DFT results

formula, symmetry, case, theory, remark, result, measured
AlB6N4P3, R3m, +1.5% biaxial strain in the (0001) plane, HSE, -, theoretical minimum direct band gap 1.938 eV; energy difference ΔE with respect to the unstrained lattice 6.703 meV atom⁻¹; ⟨σ∥⟩ (tension positive) 7.722 GPa, -
yttrium dialuminide, P6/mmm, (0001) plane strained biaxially by +1%, r²SCAN, -, cell length a 4.560 Å; c lattice constant 3.535 Å; calculated density 3.727 g/cm³; mean nearest-neighbor separation 2.812 Å; d_min(Y–first shell) 3.171 Å; longest Y–neighbour distance in the first coordination sphere 3.535 Å, unstrained YAl2 (Fd-3m): density = 3.933 g/cm³ (X-ray density)
Ga4NP2Sb, P3m1, -, HISS, -, theoretical band-gap energy 0.0 eV, -
FrCsAt2, P4/mmm, -, GGA-PBEsol, -, static dielectric constant κ 8, -
Cd2HgZnSe4, R3m, -, r²SCAN, -, softest optical mode frequency at q = 0 (negative if unstable) 20.90 cm⁻¹; phonon thermal conductivity κph in the plane normal to c at 300 K 1.773 W/(m K), -
Cd2Hg2ZnS5, R3m, (0001) plane strained biaxially by +0.75%, DD-RSH-CAM, -, theoretical minimum direct band gap 1.448 eV, -
Rh2ZnMg, P4/mmm, -, AM05, without LO-TO splitting, highest-frequency Γ mode without LO–TO splitting 314 cm⁻¹, -
KCuTe, Cmcm, -, SevenNet-l3i5 (machine-learned potential), doubtful: it relaxed to a cell whose proportions differ from the given one's by over 8%, formation energy per atom -0.5 eV per atom, -
PoAlGaTe4, I-4, -, DSH, -, theoretical minimum direct band gap 2.333 eV, -
aluminum monoselenide, C2/m, -, PBEsol on HSE06 bands + SOC, -, electron mobility averaged over all directions at 300 K 132.6 cm²/Vs; Tr(μh)/3 at T = 300 K 94.28 cm²/Vs, -
CaPd2Sb, R-3m, -, GGA-PBEsol, -, basal-plane ρλ 11.14 10⁻¹⁶ Ω m²; Poisson's ratio (Hill) 0.275; longitudinal wave velocity of the polycrystalline aggregate 3.638 km s⁻¹; polycrystalline transverse sound velocity 2.027 km s⁻¹; elastic-constant Debye temperature TD 243.9 K, -
NbTi2C2, R-3m, -, GGA-PBEsol, -, formation energy per atom -0.8 eV per atom, -
Ba3In2O6, I4/mmm, (110) plane strained biaxially by +2%, r2SCAN+D3(BJ)-ATM, -, theoretical band-gap energy 1.3 eV, "unstrained Ba3In2O6 (tetragonal, I4/mmm): band gap = 2.8 eV (powder)"
BaLaN4, C2, -, r2SCAN+SOC, -, cell volume per atom 16 A^3/atom, -
Li3H3ICl2Br3, Cm, -, r²SCAN, -, formation energy per atom -1.1 eV per atom, -
Ga7N2P2As3, R3m, (0001) plane strained biaxially by -0.75%, GFN1-xTB (tight binding), -, energy difference ΔE with respect to the unstrained lattice 1.069 meV atom⁻¹; ⟨σ∥⟩ (tension positive) -1.125 GPa, -